| Crystal | Space group | System | Functional | Remark | Result | measured |
|---|---|---|---|---|---|---|
| ScAlN2 | P-4m2 | +0.75% biaxial strain in the (100) plane | HSEsol | - | calculated minimum direct band gap 4.173 eV | - |
| antifluorite Li2Se | - | +1% equibiaxial strain in (001) | PBE+SOC | - | average electron effective mass 0.48 m₀ | - |
| tetragonal GaSc2N3 | No. 139 | - | DFT (PBEsol) | - | orientationally averaged effective hole mass (harmonic average) 0.342 m₀ | - |
| cubic WSTe | No. 216 | - | DFT (r2SCAN) | - | density of electronic states g(E) within roughly 0.4 eV on either side of the Fermi level 0.615 states/eV per atom | - |
| tetragonal ordered GaP0.5As0.5 | No. 122 | in the unit cell of In2PAs | hybrid DFT (HSE06) | - | calculated minimum direct band gap 0.215 eV | GaP0.5As0.5 (alloy, F-43m): smallest direct gap = 2.04 eV (polycrystal, 1e+17 carriers per cm³, 300 K, electroreflectance) |
| rhombohedral MgGeS3 | No. 148 | - | DFT (PBEsol) | - | bulk modulus B 77 GPa | - |
| K | Im-3m | -2.4% biaxial strain in the (110) plane, other dimensions held | DFT (r2SCAN) | - | density of electronic states g(E) within roughly 0.2 eV on either side of the Fermi level 0.690 states/eV per atom; average vF 8.993 10⁵ m/s; isotropically averaged Drude plasma energy 4.317 eV; ⟨ρλ⟩ (orientational average) 22.23 10⁻¹⁶ Ω m²; total energy per atom referenced to zero strain 2.234 meV/atom; mean in-plane stress σ∥ (positive = tensile) -0.209 GPa | unstrained K (bcc, Im-3m): plasma energy = 3.72 eV (optical) |
| trigonal Cd2CaP2 | No. 164 | - | DFT (PBE) | - | calculated band-gap energy 0.97 eV | band gap = 1.58 eV (powder, photoluminescence) |
| tetragonal ordered Mg0.5Hg0.5S | No. 115 | - | DFT (PBEsol) | - | ΔHf -0.79 eV per atom | - |
| zinc-blende ZnS | F-43m | - | DFT (PBE) | - | average electron effective mass 0.17 m₀ | electron mass = 0.34 m_e (zincblende, average mass at zone centre) |
| layered CoLiO2 | No. 166 | -1% equibiaxial strain in (10-10) | PET-OMAD-S+D3(BJ) (machine-learned potential) | - | atomic volume 7.6 A^3/atom | unstrained CoLiO2 (R-3m): volume = 8.04 Å³/atom (298 K, diffraction) |
| rhombohedral NbNaN2 | No. 166 | - | DFT-LDA | - | average electron effective mass 0.57 m₀ | - |
| delafossite AlCuO2 | No. 166 | at a pressure of 6 GPa | PET-OMAD-S (machine-learned potential) | without LO-TO splitting | maximum zone-center phonon frequency (no LO-TO splitting) 774 cm⁻¹ | AlCuO2 (delafossite, R-3m) at ambient pressure: highest zone-centre phonon = 767 cm⁻¹ (powder, Raman spectroscopy) |
| cubic NiHfGe | No. 216 | - | LDA (VWN) | - | orientationally averaged effective hole mass (harmonic average) 0.538 m₀ | - |
| 2H-SiC | P63mc | +1% biaxial strain in the (10-10) plane, other dimensions held | r2SCAN+rVV10 | - | total energy per atom referenced to zero strain 3.632 meV/atom; mean in-plane stress σ∥ (positive = tensile) 5.837 GPa | - |
| tetragonal PtRhMo2 | No. 99 | in the unit cell of Ru2RhPt | DFT (PBE) | - | density of electronic states g(E) within roughly 0.2 eV on either side of the Fermi level 0.605 states/eV per atom; average vF 5.109 10⁵ m/s | - |
| low quartz (SiO2) | - | (0001) in-plane biaxial strain of +2%, no out-of-plane cell relaxation | DFT-LDA | doubtful | orientationally averaged effective hole mass (harmonic average) 3.711 m₀ | - |
| tetragonal NiCoGe2 | No. 123 | - | WC | - | magnetization M 0.11 μB/atom | - |
| cubic Bi3Ba | No. 221 | - | DFT (PBEsol) | doubtful | density of electronic states g(E) within roughly 0.2 eV on either side of the Fermi level 0.558 states/eV per atom; average vF 8.225 10⁵ m/s | - |
| TaNbCN | Pmm2 | - | DFT (PBE) | - | atomic volume 11.3 A^3/atom | - |
| fcc Li | - | +1.2% equibiaxial strain in (110) | DFT (r2SCAN) | - | density of electronic states g(E) within roughly 0.2 eV on either side of the Fermi level 0.455 states/eV per atom; average vF 8.825 10⁵ m/s; isotropically averaged Drude plasma energy 6.869 eV; ⟨ρλ⟩ (orientational average) 9.728 10⁻¹⁶ Ω m²; total energy per atom referenced to zero strain 0.356 meV/atom; mean in-plane stress σ∥ (positive = tensile) 0.204 GPa | unstrained Li (Im-3m): plasma energy = 6.4 eV (Drude fit to optical data) |
| hcp Zn | No. 194 | - | PET-OMat-S (machine-learned potential) | doubtful: it relaxed to a cell whose proportions differ from the given one's by over 8% | lowest Γ-point phonon frequency excluding acoustic modes (imaginary reported as negative) 65.24 cm⁻¹ | - |
| ZnSe | - | +1% uniaxial strain parallel to [001] | HSE06@PBE | - | calculated minimum direct band gap 2.339 eV | unstrained ZnSe (F-43m): band gap = 2.58 eV (298 K) |
| cubic ordered GaSb0.25As0.75 | No. 215 | - | hybrid DFT (HSE06) | - | calculated band-gap energy 0.81 eV | GaSb0.25As0.75 (alloy, F-43m): band gap = 1.08 eV (film, 300 K, photoemission) |